Calculated properties

Within r²SCAN, the (010) surface plane of Al$_2$AsGaP$_2$ (Imm2, #44) (3.9 Å thick film) is found to have an average distance from each atom to its closest neighbor of 2.305 Å, a slab thickness between the outermost nuclei of 3.386 Å and a shortest nearest-neighbor distance of 2.282 Å. Pb substituting for Bi (Pb$_{\mathrm{Bi}}$) (site 3 of 4) in Bi$_4$BrI$_3$ (Cm, #8) (1 out of 12) was studied in r2SCAN+rVV10 (remark: doubtful), where its total spin magnetic moment of the cell equals 0.500 Bohr magnetons and its largest atomic spin magnetic moment equals 0.187 Bohr magnetons. The neutral Si vacancy (V$_{\mathrm{Si}}$) in GeSiW (I4mm, #107) (27-atom cell, chemical potentials of the pure elements) was studied in PW91 (remark: doubtful: it includes the strain energy of another functional's geometry), where its formation enthalpy equals 1.42 eV. C substituting for As (C$_{\mathrm{As}}$) in AsGa (Cmc2$_1$, #36) (+1% (10$\bar{1}$0) epitaxial strain, dopant fraction 1/16) was studied in GGA-PBEsol, where its calculated energy separation between the highest filled and lowest empty states equals 0.000 eV. An atomically thin sheet of GeSb$_2$SeTe$_3$ (R3m, #160) (1 layer thick) was studied in DFT-LDA (remark: doubtful: it includes the strain energy of another functional's geometry), where its E$_{form}$ equals -0.08 eV per atom. W substituting for Mo in 2H-MoS2 (P63/mmc) (under +0.75% of biaxial strain in the (0001) plane, 1 in 8) was studied in PBE+D3(BJ), where its substitutional energy equals 0.14 eV. Within DFT-LDA, Mg$_3$MnO$_4$ (C2/m, #12) is found to have a calculated maximum gap around the Fermi energy of 1.302 eV and a calculated energy separation between the highest filled and lowest empty states of 1.302 eV. Within GGA-PBE, the (100) surface plane of MnO$_4$V (Cmmm, #65) (12.7 Å thick film) is found to have a surface energy per unit area of 0.54 J/m2. Within rVV10, Nb substituting for W (site 2 of 4) in W4SeTe7 (P3m1) (1 in 12) is found to have a lattice constant a of 3.577 Å, a lattice parameter c of 28.15 Å, a ⟨d⟩ from the doped site to its 6 NNs of 2.804 Å and a volumetric strain based on volume per atom of 0.308 %. Experiment gives InSe (layered, R3m) an electron affinity of 4.45 eV (few layers). Within PBE+D4+SOC, an atomically thin sheet of beta-InSe (N = 2 layers) is found to have an E$_{vac}$ − E$_{CBM}$ of 4.53 eV. The (100) surface plane of Al$_4$CuRh (I422, #97) (12.0 Å thick film) was studied in GGA-PBEsol, where its average distance from each atom to its closest neighbor equals 2.498 Å, its slab thickness between the outermost nuclei equals 10.43 Å and its shortest nearest-neighbor distance equals 2.457 Å. Within DFT-LDA, SSeZn$_2$ (P3m1, #156) is found to have a calculated maximum gap around the Fermi energy of 1.539 eV and a calculated energy separation between the highest filled and lowest empty states of 1.539 eV.